Computed values

Compound & Space group & System & Theory & Remark & Result & measured \\
\hline
monoclinic Ni$_8$GeSi$_7$ & Pm, No. 6 & +3.6% uniaxial strain along [001] & r²SCAN & - & atomic volume 12 Å3/atom & - \\
CsCl-type TiFe & - & +1.2% biaxial strain in the (001) plane & PBEsol & - & electronic density of states near the Fermi level (within about 0.2 eV) 0.301 states/eV per atom; average v$_F$ 4.496 10⁵ m/s; energy relative to the unstrained structure 5.246 meV per atom; average in-plane normal stress (+ tensile, − compressive) 5.517 GPa & - \\
rhombohedral GeSi$_7$ & R3m, No. 160 & - & PBEsol & - & atomic volume 20 Å3/atom & - \\
orthorhombic AuNiB & Pmn2$_1$, No. 31 & on the lattice of PdNiB & PBEsol & - & electronic density of states near the Fermi level (within about 0.2 eV) 0.216 states/eV per atom & - \\
trigonal Mg$_2$SSe & P3m1, No. 156 & +1% uniaxial strain along [0001] & r2SCAN+D3(BJ) & - & atomic volume 24 Å3/atom & - \\
orthorhombic SiO$_2$ (silica) & Imma, No. 74 & +1.6% biaxial strain in the (100) plane, other dimensions held & revPBE+D3(BJ) & doubtful & directionally averaged hole effective mass (harmonic mean) 2.023 m₀ & - \\
tetragonal Ba$_2$CaWO$_6$ (barium calcium tungstate) & I4/m, No. 87 & - & HSE06 & - & theoretical VBM–CBM gap 4.3 eV & band gap = 3.6 eV (powder, diffuse reflectance) \\
hexagonal sodium antimonide & P6$_3$/mmc, No. 194 & +2% uniaxial strain along [1-100] & PBEsol & - & a-axis lattice constant 5.374 Å; c-axis lattice parameter 9.424 Å; density ρ 2.724 g cm⁻³; mean nearest-neighbour (NN) spacing 3.102 Å; d$_{min}$(Sb–first shell) 3.072 Å; largest Sb–ligand distance in the first coordination shell 3.535 Å & unstrained Na3Sb (P63/mmc): a = 5.366 Å; unstrained Na3Sb (hexagonal, P63/mmc): density = 2.67 g/cm³ (calculated from crystal structure) \\
rhombohedral MgZnNI & R3m, No. 160 & - & r²SCAN & - & atomic volume 17 Å3/atom & - \\
Tl$_4$O$_3$ & - & two-dimensional crystal, -1% biaxial strain in its plane & PBEsol & - & theoretical VBM–CBM gap 0.9 eV & - \\
AlB5N6 & R32 & - & GFN1-xTB (tight binding) & - & atomic volume 10 Å3/atom & - \\
trigonal InCu$_2$ & P$\bar{3}$m1, No. 164 & on the lattice of AgCu2 & PBEsol & - & theoretical VBM–CBM gap 0.0 eV & - \\